Calculated properties

With r²SCAN+rVV10, we obtain for dilithium oxide (Li₂O) [Fm-3m] a theoretical band gap Eg of 5.72 eV. As measured, it has a band gap of 8.0 eV. With revTPSS, we obtain for Y₆CoBi₂ [P-62m] a theoretical band gap Eg of 0.00 eV.